Computed values

KAl(CO3)2 (C2/c) / HSE06 / calculated least direct gap 7.12 eV
LaNiPt4 (P6/mmm) / r2SCAN / formation energy -0.76 eV per atom
K2Au2SnS4 (No. 21) / r2SCAN / net magnetic moment 0.00 μB per atom
Li2FeAlO4 (No. 31) / r2SCAN / largest atomic moment 3.71 μB / magnetisation 0.00 T / lead of parallel spins over the best other order -7 meV per magnetic atom
Nb5Ni2Os11 (Cmmm) / r2SCAN / net magnetic moment 0.00 μB per atom
PtZrS2 (P3m1) / r2SCAN / density 7.46 g/cm³ / cohesive energy 5.42 eV/atom / states at Fermi level 0.048 per eV per atom
KLi2FeO3 (Cmcm) / PBEsol+DMFT at 600 K, paramagnetic / largest instantaneous local moment along one axis by DMFT 4.67 μB / paramagnet's largest lasting local moment along one axis by DMFT 4.6 μB / gap of the paramagnet by DMFT 4.1 eV
blossite (copper divanadate) / r2SCAN+U / largest atomic moment 0.65 μB / magnetisation 0.00 T / lead of parallel spins over the best other order -9 meV per magnetic atom [experiment: ordered moment = 0.84 μB (for Cu, 5 K, neutron powder diffraction)]